tetragonal Co2Cu (space group #139)
functional: MACE-MPA-0 (machine-learned potential)
remark: without LO-TO splitting
highest-frequency Γ mode without LO–TO splitting: 222 cm⁻¹

trigonal TiMoN2 (space group #164)
functional: PET-MAD-S 1.6 (machine-learned potential)
remark: without LO-TO splitting
highest-frequency Γ mode without LO–TO splitting: 553 cm⁻¹

monoclinic Mg2SnSiO6 (space group #9)
functional: MACE-MPA-0 (machine-learned potential)
remark: without LO-TO splitting
highest-frequency Γ mode without LO–TO splitting: 926 cm⁻¹

trigonal HgZnO2 (space group #156)
functional: DFT (PBEsol)
remark: without LO-TO splitting
highest-frequency Γ mode without LO–TO splitting: 560 cm⁻¹

cubic Li2PtGa (space group #216)
functional: optB88-vdW
remark: without LO-TO splitting
highest-frequency Γ mode without LO–TO splitting: 448 cm⁻¹

GeSe, 2D slab, +1.5% uniaxial strain along the shortest lattice vector
functional: DFT-LDA
remark: without LO-TO splitting
highest-frequency Γ mode without LO–TO splitting: 239 cm⁻¹

C11b NbSi2 (space group #139), +1% equibiaxial strain in (001)
functional: PET-OMat-S (machine-learned potential)
remark: without LO-TO splitting
highest-frequency Γ mode without LO–TO splitting: 325 cm⁻¹

rhombohedral SiGe (space group #160), (0001)-plane biaxial strain: +1%, cell clamped out of plane
functional: Tersoff (force field)
remark: without LO-TO splitting
highest-frequency Γ mode without LO–TO splitting: 478 cm⁻¹
experiment: Si0.5Ge0.5 (diamond-type random alloy, Fd-3m): highest zone-centre phonon = 490 cm⁻¹ (film, 300 K, Raman scattering)